DFT results

strontium silver lead oxide SrAg$_{4}$PbO$_{4}$ (space group C2, monoclinic), under biaxial strain of -3% in the (010) plane by PBE → V/N 18.9 A^3/atom
NiHg$_{4}$ intermetallic (space group Im$\bar{3}$m, cubic), under 6 GPa pressure by r²SCAN+rVV10 → V/N 20.8 A^3/atom
alpha-PbF2 (space group Pnma) by vdW-DF-cx → V/N 16.0 A^3/atom [measured: volume 15.91 Å³/atom (diffraction)]
hafnium tin oxide Hf$_{2}$SnO$_{6}$ (space group P$\bar{3}$m1, trigonal), under 5 GPa pressure by PBEsol → V/N 10.5 A^3/atom
Be1 C1 Ge1 Te1 (space group I2$_{1}$2$_{1}$2$_{1}$, orthorhombic), -2.4% strain applied along the [100] axis by r2SCAN → V/N 16.7 A^3/atom
B4 magnesium monoxide by PET-OMAD-S (machine-learned potential) → V/N 11.9 A^3/atom [measured: MgO (Fm-3m): volume 9.34 Å³/atom (diffraction)]
tungsten molybdenum nitride W$_{2}$Mo$_{3}$N$_{5}$ (space group P$\bar{6}$m2, hexagonal), under biaxial strain of -1.6% in the (0001) plane by PET-MAD-S 1.6 (machine-learned potential) → V/N 9.9 A^3/atom
Se1 Sn1 Te3 V1 (space group P3m1, trigonal) by rev-vdW-DF2 → V/N 27.2 A^3/atom
Ta3NbWMo3 (space group Cmm2), -0.5% biaxial strain in the (001) plane by PBE → V/N 16.8 A^3/atom
wurtzite zinc monoxide by CHGNet 0.3.0 (machine-learned potential) → V/N 12.4 A^3/atom [measured: volume 11.80 Å³/atom (diffraction)]
FeCo$_{2}$Ni$_{4}$Au intermetallic (space group Pmm2, orthorhombic), under biaxial strain of +1% in the (100) plane by EAM (force field) → V/N 11.8 A^3/atom
indium gallium telluride InGaTe$_{2}$ (space group I222, orthorhombic), under biaxial strain of +1% in the (010) plane by PET-OMat-S (machine-learned potential) → V/N 31.6 A^3/atom